Simulation summary

GGA-PBEsol predicts that a (010) thin film of Sr2Ag2Ge (about 12 Å thick (on the ordered crystal's own axes)) has a work function of 3.01 eV.

r²SCAN predicts that Pt replacing Cu in AgCuHgGeS4 in I-4 (1 in 4) has a substitution energy of 1.80 eV.

SevenNet-l3i5 (machine-learned potential) predicts that MgCoGa2 in P2_1/c has an energy of formation of -0.29 eV per atom.

HSE predicts that Hf replacing Ti in Ti2Ni3Si4 in P2_1/c (1 in 8) has a substitution energy of -0.15 eV.

v2-sregTM predicts that a neutral N interstitial in NbRh5Si in P4/mmm (28-atom cell) has a density of states within about 0.4 eV of the Fermi level of 0.679 states/eV per atom.

DFT-LDA gives the neutral Zn vacancy in ZrMoZn4 in F-43m (24-atom cell, from the pure elements) (remark: doubtful: it includes the strain energy of another functional's geometry) a defect formation energy of 2.23 eV.

GGA-PBEsol predicts that a (11-20)-oriented Zr2AlC surface in R-3m (6.6 Å film) has a density of states within about 0.2 eV of the Fermi level of 0.808 states/eV per atom.

HSE gives a (110)-oriented CoNi4Al5 surface in C2/m (7.6 Å film) a density of states within about 0.2 eV of the Fermi level of 0.288 states/eV per atom.

r2SCANh gives MgAs4 in P2_1/c an onset of strong absorption (10 per μm) of 2.147 eV, a reflectance at 589 nm of 35.61 %, a refractive index at 589 nm of 3.908, an extinction coefficient at 589 nm of 0.436, a refractive index at 193 nm of 1.661 and an extinction coefficient at 193 nm of 2.618.

r²SCAN predicts that Si replacing Al (site 3 of 4) in Ca3YAl8 in P3m1 (1 in 24) has a lattice constant a of 5.623 Å, a lattice constant c of 9.072 Å, a mean distance from the doped site to its 12 nearest neighbours of 3.027 Å and a change in volume per atom of -0.720 %.

HSE gives Sr3Cu2Sn7 in P2/m a density of states within about 0.4 eV of the Fermi level of 0.351 states/eV per atom.

rev-vdW-DF2 predicts that a (110) thin film of YAg2In (about 10 Å thick, with Au for the outermost Ag) has a density of states within about 0.2 eV of the Fermi level of 0.488 states/eV per atom.

GGA-PBEsol predicts that CsMnBr3 in P63/mmc (remark: not the ground state) has a volume of 31.5 Å³ per atom. When it is measured, the volume is 32.76 Å³/atom (diffraction).

OFR2 predicts that neutral N at an interstitial site in Ti5Si3O in P6_3/mcm (36-atom cell) has a density of states within about 0.4 eV of the Fermi level of 0.506 states/eV per atom.

MS-B86bl gives the (001) surface of CuSbS2 in C2/c (8.0 Å film) a computed band gap of 0.33 eV. Experimentally, CuSbS2 (Pnma) has a band gap of 1.5 eV (direct, p-type).

GGA-PBEsol gives ScNbP in Pnma a lattice constant a of 6.847 Å, a lattice constant b of 3.542 Å, a lattice constant c of 8.209 Å, a density of 5.633 g/cm³, a mean distance to the nearest neighbour of 2.582 Å and a shortest distance between two atoms of 2.524 Å.

HSE gives neutral antisite Nb on the Ni sublattice (site 1 of 2) in NbNi2 in P6_3/mmc (36-atom cell, Ni-rich) (remark: doubtful: it includes the strain energy of another functional's geometry) a defect formation energy of -0.39 eV.

mBEEF gives yavapaiite-type BaHfP2O8 a mean electron mass of 1.24 electron masses.

mBEEF gives Mn substituting for Ni in TiRuNiAl in F-43m (1 in 8) (remark: doubtful: it includes the strain energy of another functional's geometry) a substitution energy of 0.08 eV.

r²SCAN predicts that a (110)-oriented ordered Hf0.2Zr0.8C surface in I4/mmm (7.0 Å film) has a surface energy of 1.76 J/m².

DFT-LDA gives a (100)-oriented ScPd2Cu surface in I4/mmm (4.0 Å film) (remark: doubtful: it includes the strain energy of another functional's geometry) a surface energy of 2.08 J/m².

DFT-LDA predicts that a (11-20)-oriented VCo2Si3 surface in R3m (5.6 Å film) has a density of states within about 0.2 eV of the Fermi level of 0.775 states/eV per atom.

MACE-MPA-0 (machine-learned potential) gives Zn replacing In in Hf6RuIn2 in P-62m (1 in 6) a substitution energy of 0.11 eV.

r2SCAN+SOC gives the (100) surface of NiAsS in Pca21 (5.6 Å film) a work function of 5.09 eV.

GGA-PBEsol predicts that neutral antisite Cu on the S sublattice in CsCu3S2 in P-3m1 (36-atom cell, from the pure elements) has a defect formation energy of 4.64 eV.

r²SCAN gives VIr2TeSe5 in Cm a volume of 21.1 Å³ per atom.

GGA-PBEsol predicts that Sc5PS4 in Immm (remark: without LO-TO splitting) has a top optical phonon of 367 cm⁻¹.

r²SCAN predicts that Ga7P3As3Sb in Cm has a lattice constant a of 6.905 Å, a lattice constant b of 3.989 Å and a lattice constant c of 22.95 Å.

HISS+SOC gives a (100)-oriented Bi2O2Se surface in C2/c (16.5 Å film) a computed band gap of 2.16 eV.

r²SCAN predicts that SrMgSc2Au4 in R-3m has a density of states within about 0.4 eV of the Fermi level of 0.595 states/eV per atom.

HSEsol+SOC predicts that the (10-10) surface of Ti6Bi2P in P-62m (12.5 Å film) has a computed band gap of 0.00 eV.

r²SCAN gives a neutral Sb vacancy in ZrRh8Sb2 in Immm (33-atom cell, from the pure elements) a defect formation energy of 4.08 eV.